GeSb [No. 160]
functional: rVV10
average volume per atom: 31 Å³/atom

MgPd₅Ag₂ [No. 139]
functional: HSE06
average volume per atom: 16 Å³/atom

Mg₃TeSe₂ [No. 71], under biaxial strain of -1% in the (010) plane
functional: OFR2
average volume per atom: 21 Å³/atom

SiSSe [Ima2]
functional: r²SCAN+rVV10
average volume per atom: 26 Å³/atom

CoPtPdNi [P2/m]
functional: r2SCAN
average volume per atom: 13 Å³/atom

antiperovskite Ca3SnO [Pm-3m]
functional: LDA
average volume per atom: 21 Å³/atom
experiment: volume = 22.59 Å³/atom (diffraction)

RaMnTeO6 [P312], at 6 GPa
functional: PBEsol
average volume per atom: 14 Å³/atom

Ta₇Mo [No. 12]
functional: PBEsol
average volume per atom: 17 Å³/atom

BaSrCuP₂ [No. 36], under biaxial strain of -1% in the (001) plane
functional: r2SCAN
average volume per atom: 27 Å³/atom

PtCuF₄ [No. 71]
functional: PET-OMat-S (machine-learned potential)
average volume per atom: 14 Å³/atom

TiCo5Al4 [P4/mmm]
functional: PBEsol
average volume per atom: 12 Å³/atom

BaSrRu₂Rh₄In₈ [No. 10]
functional: HSE06
average volume per atom: 22 Å³/atom